Simulation summary

HSE06 run on Dy2MoO6 [C2/c] (remark: 4f levels left out) finished: calculated Eg (direct) = 3.59 eV, calculated energy gap including spin-orbit interaction = 3.58 eV
r2SCAN run on V5Cr [No. 65] finished: modulus of elasticity in shear = 35 GPa, Young's modulus = 97 GPa
r2SCAN run on Zr5ZnPb3 [P63/mcm] finished: ΔEf = -0.44 eV/atom
r2SCAN run on TlAg7Al8S16 [No. 82] finished: volume per atom = 21.8 Å³/atom
r²SCAN+rVV10 run on Pb23ZnO24(102) slab [No. 38] finished: E_surf = 0.39 J/m²
r²SCAN+rVV10 run on LiNiPO4 [Pnma] finished: maximum local moment m_max = 1.67 μB, saturation magnetic polarisation Js = 0.00 T, energy advantage of parallel spin alignment over the best alternative arrangement = -14 meV per magnetic atom; vs measured: ordered moment 2.2 μB (olivine, for Ni)
r²SCAN+rVV10 run on Zr2N [P42/mnm], (201) surface finished: work function φ = 3.08 eV
HSE06 run on Y2O2Se [No. 164] finished: calculated Eg (direct) = 3.44 eV
r2SCAN run on LiAlZrO4 [No. 74] finished: magnetic moment per atom = 0.00 μB/atom
r²SCANh run on Mg4Ti5SnO16 [Cm] finished: magnetic moment per atom = 0.00 μB/atom
r2SCAN run on ordered Hf0.75Zr0.25N(10-10) slab [No. 194] finished: E_ads(O) from r2SCAN = -2.872 eV
r2SCAN run on Hf3GaN [No. 63] finished: modulus of elasticity in shear = 105 GPa, Young's modulus = 261 GPa